Within r²SCAN, CCo4Fe2Zn2 (I4/mmm) is found to have a volume per atom of 11 Å³ per atom.
CSeZr2 (R-3m) was studied in r²SCAN, where its volume per atom equals 17 Å³ per atom.
Within r²SCAN, Al3Ca2Ge (Pmm2) is found to have a volume per atom of 24 Å³ per atom.
Within r²SCAN, Al3Fe4Ge (P4/mmm) is found to have a volume per atom of 12 Å³ per atom.
Hf2Mn3Ru (P63/mmc) was studied in r²SCAN, where its volume per atom equals 16 Å³ per atom.
Within r²SCAN+rVV10, FSe2TlU (P21/m) is found to have a volume per atom of 28 Å³ per atom.
Within r²SCAN+rVV10, BaCl3Rb (R3c) is found to have a volume per atom of 38 Å³ per atom.
Mg5Zn (Cm) was studied in r²SCAN, where its volume per atom equals 21 Å³ per atom.
Heusler Cu2TiIn (Fm-3m) was studied in r²SCAN, where its volume per atom equals 15 Å³ per atom. In experiments on it, the volume is 15.05 Å³/atom (diffraction).
AlNi2Pt6 (C2/m) was studied in r²SCAN, where its volume per atom equals 14 Å³ per atom.
Within r²SCAN, Rh7Ir3 (C2/m) is found to have a volume per atom of 14 Å³ per atom.
Within r²SCAN+U, F4LiU (C2/c) is found to have a volume per atom of 14 Å³ per atom.